Simulation summary

[G0W0 with the Bethe-Salpeter equation (from r2SCAN)] Ti3GeO8 in Immm: calculated optical gap by G0W0 and the Bethe-Salpeter equation = 2.90 eV, energy of the lowest direct exciton by G0W0 and the Bethe-Salpeter equation = 2.90 eV, calculated binding energy of the exciton that the optical gap counts = 0.25 eV
[G0W0 with the Wannier-Mott model (from r2SCAN)] Na1 O2 Tl1 in R-3m, #166 (remark: estimated for the indirect exciton, with the direct one at 1.94 eV, and with the binding by the Wannier-Mott model): calculated optical gap by G0W0 and the Bethe-Salpeter equation = 1.83 eV
[G0W0 with the Bethe-Salpeter equation (from r2SCAN)] Ba1 Ga12 O19 in P63/mmc, #194: calculated optical gap by G0W0 and the Bethe-Salpeter equation = 4.70 eV, energy of the lowest direct exciton by G0W0 and the Bethe-Salpeter equation = 4.70 eV, binding energy of the lowest singlet exciton on G0W0's levels = 0.221 eV
[G0W0 with the Bethe-Salpeter equation (from r2SCAN)] O3 Sb1 Tl1 in R-3, #148 (remark: estimated for the indirect exciton, with the direct one at 3.89 eV): calculated optical gap by G0W0 and the Bethe-Salpeter equation = 3.60 eV
[G0W0 with the Wannier-Mott model (from r2SCAN)] Ca1 Mg2 N2 in P-3m1, #164 (remark: with the binding by the Wannier-Mott model): calculated optical gap by G0W0 and the Bethe-Salpeter equation = 3.68 eV, energy of the lowest direct exciton by G0W0 and the Bethe-Salpeter equation = 3.68 eV [experiment: band gap 3.2 eV (trigonal P-3m1, powder, 300 K, diffuse reflectance)]
[G0W0 with the Wannier-Mott model (from r2SCAN)] ZnAlPS in R3m (remark: with the binding by the Wannier-Mott model): calculated optical gap by G0W0 and the Bethe-Salpeter equation = 3.38 eV, energy of the lowest direct exciton by G0W0 and the Bethe-Salpeter equation = 3.38 eV
[G0W0 with the Wannier-Mott model (from r2SCAN)] orthorhombic ZnGeN2 (remark: with the binding by the Wannier-Mott model): calculated optical gap by G0W0 and the Bethe-Salpeter equation = 3.39 eV, energy of the lowest direct exciton by G0W0 and the Bethe-Salpeter equation = 3.39 eV [experiment: band gap 3.4 eV (direct)]
[G0W0 with the Bethe-Salpeter equation (from r2SCAN)] wolframite-type ScNbO4 in P2/c: calculated optical gap by G0W0 and the Bethe-Salpeter equation = 4.68 eV, energy of the lowest direct exciton by G0W0 and the Bethe-Salpeter equation = 4.72 eV, calculated binding energy of the exciton that the optical gap counts = 0.80 eV [experiment: band gap 4.8 eV (monoclinic wolframite-type, powder, UV-vis diffuse reflectance)]
[G0W0 with the Bethe-Salpeter equation (from r2SCAN)] LiNbO3-type LiTaO3: calculated optical gap by G0W0 and the Bethe-Salpeter equation = 5.31 eV, energy of the lowest direct exciton by G0W0 and the Bethe-Salpeter equation = 5.34 eV, calculated binding energy of the exciton that the optical gap counts = 0.65 eV [experiment: band gap 4.5 eV (UV absorption edge)]
[G0W0 with the Bethe-Salpeter equation (from r2SCAN)] Cl2 Dy1 H1 in P63/mmc, #194 (remark: 4f levels left out): calculated optical gap by G0W0 and the Bethe-Salpeter equation = 5.96 eV, energy of the lowest direct exciton by G0W0 and the Bethe-Salpeter equation = 5.96 eV, calculated binding energy of the exciton that the optical gap counts = 0.64 eV
[G0W0 with the Wannier-Mott model (from r2SCAN)] MgZn2Se3 in Cc (remark: with the binding by the Wannier-Mott model): calculated optical gap by G0W0 and the Bethe-Salpeter equation = 3.22 eV, energy of the lowest direct exciton by G0W0 and the Bethe-Salpeter equation = 3.22 eV
[G0W0 with the Wannier-Mott model (from r2SCAN)] O4 Sn2 Ti1 in P42/mbc, #135 (remark: with the binding by the Wannier-Mott model): calculated optical gap by G0W0 and the Bethe-Salpeter equation = 2.28 eV, energy of the lowest direct exciton by G0W0 and the Bethe-Salpeter equation = 2.31 eV [experiment: band gap 1.5 eV (powder, surface photovoltage spectroscopy)]